Simulation summary

Crystal & Symmetry & System & Method & Remark & Result & observed \\
\hline
Ag$_7$Au$_4$ & No. 187 & Pt dopant on an Au site (Pt$_\text{Au}$) (11-fold site), 1/16 substitution & r2SCAN meta-GGA & - & density of states within about 0.4 eV of the Fermi level 0.273 states/eV per atom & - \\
Ga$_8$MgPd$_6$ & - & (10$\bar{1}$1)-oriented film, thickness: approx. 12 Å, indexing: ordered cell, substitution: Sn for outermost Ga & DFT (PBEsol) & - & density of states within about 0.2 eV of the Fermi level 0.351 states/eV per atom & - \\
PdRb$_2$SSe(100) surface & No. 44 & 7.4 Å slab & r2SCAN meta-GGA & - & electron affinity 2.18 eV & - \\
Mo$_5$Se$_9$Te & No. 8 & freestanding sheet, 1 ML & MS-PBEl & doubtful: it includes the strain energy of another functional's geometry & formation energy -0.60 eV/atom & - \\
NbSe$_4$Te$_4$W$_3$ & No. 6 & neutral antisite Nb on the Te sublattice (Nb$_\text{Te}$) (site 2 of 4), 24-atom simulation cell, with respect to the elemental phases & OFR2 & doubtful: it includes the strain energy of another functional's geometry & formation energy 2.67 eV & - \\
CrB-type BTa & - & vanadium dopant on a Ta site, 1/14 substitution & BEEF-vdW & - & density of states within about 0.4 eV of the Fermi level 0.228 states/eV per atom & - \\
tetradymite-type Bi2Te2Se & R-3m & I substituting for Te, 1 in 14 & r2SCAN+D3(BJ) & - & lattice constant a 4.355 Å; lattice constant c 30.48 Å; mean distance from the doped site to its 3 nearest neighbours 3.248 Å; change in volume per atom 1.238 % & - \\
OY$_3$ & No. 182 & neutral missing O atom (v$_\text{O}$), periodic cell with 24 atoms & r2SCAN meta-GGA & - & density of states within about 0.4 eV of the Fermi level 1.134 states/eV per atom & - \\
Cd$_2$PoS(110) surface & No. 122 & 4.4 Å slab & HSEsol & - & electron affinity 3.38 eV & - \\
Cr$_2$GdSi$_2$ & No. 139 & - & DFT (PBEsol) & - & density of states within about 0.2 eV of the Fermi level 0.936 states/eV per atom; spin polarisation near the Fermi level 39.41 %; largest spin moment on one atom 6.984 μB & - \\
CoCu5Al & I4mm & (100) surface, 5.2 Å film & SevenNet-0 (machine-learned potential) & doubtful: the cells may differ in a second way, such as a distortion that only some of them made, so their differences needn't come from the stated change & surface energy 1.44 J/m2 & - \\
CsAcSSe & R3m & (11-20) surface, 4.5 Å film & r2SCAN meta-GGA & - & ionization potential 4.73 eV & - \\
Al$_4$Co$_5$In(110) surface & No. 123 & 8.0 Å slab & optPBE-vdW & - & density of states within about 0.2 eV of the Fermi level 0.821 states/eV per atom & - \\
PbS(11$\bar{2}$0) surface & No. 194 & 6.1 Å slab & revTPSS & doubtful: it includes the strain energy of another functional's geometry & surface energy 0.54 J/m2 & - \\
Ag$_4$Cu$_3$ & No. 166 & neutral antisite Ag on the Cu sublattice (Ag$_\text{Cu}$) (next to 12 Cu), periodic cell with 28 atoms & r2SCAN meta-GGA & - & mean outward shift of the defect site's first shell of neighbours 0.059 Å; largest shift of a host atom 0.124 Å & - \\
GeNi$_3$Ta$_2$(10$\bar{1}$0) surface & No. 194 & 12.6 Å slab & r2SCAN meta-GGA & - & mean distance to the nearest neighbour 2.467 Å; distance between the film's outermost nuclei 11.16 Å; shortest distance between two atoms 2.279 Å & - \\
Zr2MoB6 & P6/mmm & - & SCAN+rVV10 & - & density of states within about 0.4 eV of the Fermi level 0.328 states/eV per atom & - \\
r-BN & - & - & r2SCAN+rVV10 & - & lattice constant a 2.500 Å; lattice constant c 9.760 Å & a = 2.504, c = 10 Å (r-BN, 298 K, X-ray structural analysis) \\
MgTi4S8 & R-3m & Se substituting for S (4-fold site), 3.12% Se & HSE06 hybrid DFT & - & density of states within about 0.4 eV of the Fermi level 0.337 states/eV per atom & - \\
AsNbO$_5$ & No. 85 & Zr dopant on a Nb site (Zr$_\text{Nb}$), 1/4 substitution & TASK & - & net spin moment of the cell 0.998 μB; largest spin moment on one atom 0.586 μB & - \\
Ni$_4$PbSnYb$_2$ & No. 123 & - & r2SCAN meta-GGA & doubtful & lattice constant a 6.557 Å; lattice constant c 6.440 Å & - \\
Cu$_2$NiRu(11$\bar{2}$0) surface & No. 160 & 5.1 Å slab & HSE06 hybrid DFT & doubtful: it includes the strain energy of another functional's geometry & surface energy 2.08 J/m2 & - \\
CrN$_2$Ta$_2$W & No. 99 & - & HSE06 hybrid DFT & - & calculated band gap 0.00 eV & - \\
CuPd$_2$Zr(100) surface & No. 139 & 3.9 Å slab & BEEF-vdW & doubtful: it includes the strain energy of another functional's geometry & surface energy 1.78 J/m2 & - \\
GeNTi$_3$ & No. 63 & neutral antisite Ge on the Ti sublattice (Ge$_\text{Ti}$) (15-fold site), periodic cell with 30 atoms & r2SCAN meta-GGA & - & largest shift of a host atom 0.260 Å & - \\
GeO$_4$Sr$_2$(010) surface & No. 70 & 13.0 Å slab & OFR2 & doubtful: it includes the strain energy of another functional's geometry & surface energy 1.07 J/m2 & - \\
delafossite ScCuO2 & R-3m & Au substituting for Cu, 12.5% Au & DFT (PBEsol) & - & calculated widest gap near the Fermi level 2.064 eV; calculated gap between filled and empty levels 2.064 eV & undoped ScCuO2 (3-layer polytype, R-3m): optical gap 3.88 eV (powder, UV-vis absorption spectra) \\
TaSn3S2Se6 & P2/m & sheet, 1 layer & r2SCAN+D3(BJ) & - & cleavage energy 0.31 J/m2 & - \\
ScPt2Zn3 & P6/mmm & neutral Sc-on-Zn antisite, 36-atom cell & DFT (PBEsol) & - & density of states within about 0.4 eV of the Fermi level 0.477 states/eV per atom & - \\
Ga$_4$NP$_2$Sb & No. 156 & neutral missing Ga atom (v$_\text{Ga}$) (next to 3 P), 32-atom simulation cell, with respect to the elemental phases & r2SCAN+SOC & doubtful: it includes the strain energy of another functional's geometry & formation energy 1.06 eV & - \\
AlCu$_4$(110) surface & No. 87 & 12.2 Å slab & r2SCAN meta-GGA & - & work function 4.28 eV & - \\
Sr3MgY3S8 & R-3m & Se substituting for S (6-fold site), 1 in 16 & r2SCAN meta-GGA & - & density of states within about 0.4 eV of the Fermi level 0.195 states/eV per atom & - \\